Computed values

Li3Mn2NiP3 (P4/nmm); r2SCAN; volume 15 Å³ per atom
BaAg$_{2}$GeSe$_{4}$ (I222); PBE; volume 28 Å³ per atom [experimental value: volume 26.44 Å³/atom (diffraction)]
GaNiSc (Pnma); PBE; volume 16 Å³ per atom
Na2Cu4Hg2S5 (Fmm2); r2SCAN; volume 20 Å³ per atom